DFT results

crystal & space group & system & measured & method & cell volume per atom [Å³/atom] \\
\hline
SnCuAg$_{2}$ & Pmn2$_{1}$, no. 31 & (001) biaxial strain, ε = -3.6% & - & PET-MAD-S 1.6 (machine-learned potential) & 17.0 \\
Mn$_{2}$NdCa$_{3}$O$_{8}$ & P4mm, no. 99 & - & - & PBE+U & 12.6 \\
SnGeSi & P3m1, no. 156 & - & - & PET-MAD-S 1.6 (machine-learned potential) & 25.8 \\
ZnCd$_{2}$MgS$_{4}$ & Pm, no. 6 & - & - & GGA-PBEsol & 22.7 \\
Ta2Re2SeTe7 & P3m1 & at 3 GPa & - & r2SCAN+rVV10 & 24.3 \\
AgCsO & I4/mmm, no. 139 & initial structure: I$\bar{4}$m2 & volume 26.96 Å³/atom (diffraction) & GGA-PBEsol & 26.3 \\
wurtzite gallium(III) nitride & P6$_{3}$mc, no. 186 & (11$\bar{2}$0) biaxial strain, ε = -1.5% & unstrained GaN (P63mc): volume 11.52 Å³/atom (diffraction) & GGA-PBEsol & 11.1 \\
TlGaY & P$\bar{6}$2m, no. 189 & - & - & GGA-PBEsol & 22.9 \\